First-principles data

crystal & space group & system & measured & functional & remark & result \\
\hline
rhombohedral Li₃CrO₃H₃ & R3 & - & - & TASK & doubtful & harmonic mean of the directional hole effective masses 3.311 mₑ \\
C10H6N2O4 & P-1 & at 1.5 GPa & - & r²SCAN+D3(BJ) & without LO-TO splitting & maximum zone-center phonon frequency (no LO-TO splitting) 3296 cm^-1 \\
CsInTe2 & Ama2 & - & CsInTe2 (C2/c): volume = 42.56 Å³/atom (293 K, diffraction) & HSE06 hybrid DFT & - & V/N 52.4 Å³/atom \\
orthorhombic Pb₄SSe₃ & Cmmm & - & - & SOGGA & - & E_form -0.51 eV/atom \\